First-principles data

With DFT (r2SCAN), we obtain for SrHg2O2Cl2 in P21/c a volume of 21 Å³/atom. With r2SCAN+rVV10, we obtain for orthorhombic SrErAgSe3 in No. 63 a volume of 25 Å³/atom. With r2SCAN+rVV10, we obtain for orthorhombic SrAu3Si2 in No. 63 a volume of 19 Å³/atom. With r2SCAN+rVV10, we obtain for tetragonal In5Bi2Te in No. 140 a volume of 28 Å³/atom. In the lab, LiGaSe2 (Pna21) shows a volume of 22.98 Å³/atom (diffraction). With r2SCAN+rVV10, we obtain for β-NaFeO2-type lithium selenogallate a volume of 23 Å³/atom. With DFT (r2SCAN), we obtain for rhombohedral AgZnAl2 in No. 160 a volume of 16 Å³/atom. With hybrid DFT (HSE06), we obtain for Y2HgO4 in C2/m a volume of 15 Å³/atom. Calculations on orthorhombic Y2CuSi3 in No. 69 with DFT (r2SCAN) yield a volume of 19 Å³/atom.